formula & symmetry & system & functional & result & experiment \\
\hline
Ca6MgC7O21 & R-3 & - & DFT (r2SCAN) & enthalpy of formation -2.40 eV/atom & - \\
monoclinic zirconium molybdate & C2/c & - & hybrid DFT (HSE06) & average volume per atom 13.1 A^3/atom & volume 13.00 Å³/atom (diffraction) \\
GaNaSe2 & C2/c & non-spin-polarized & DFT (r2SCAN) & average volume per atom 25.1 A^3/atom & - \\
bismuth selenide & Fddd & (311) surface plane & r2SCAN+rVV10 & specific surface energy 0.34 J m⁻² & - \\
Zr2Sc & P63/mmc & - & DFT (r2SCAN) & G-modulus 35 GPa; Young's modulus 91 GPa & - \\
CuAg2O4 & Pc & - & r2SCAN+U & density 6.72 g/cm^3; ΔE vs. competing phases 26 meV atom⁻¹ & - \\
Sn3TiHf4O16 & P2 & - & DFT (r2SCAN) & net magnetization 0.00 μB/atom & - \\
V6Zn5Mg4O24 & I-4 & - & hybrid DFT (HSE06) & theoretical band-gap energy 4.68 eV & - \\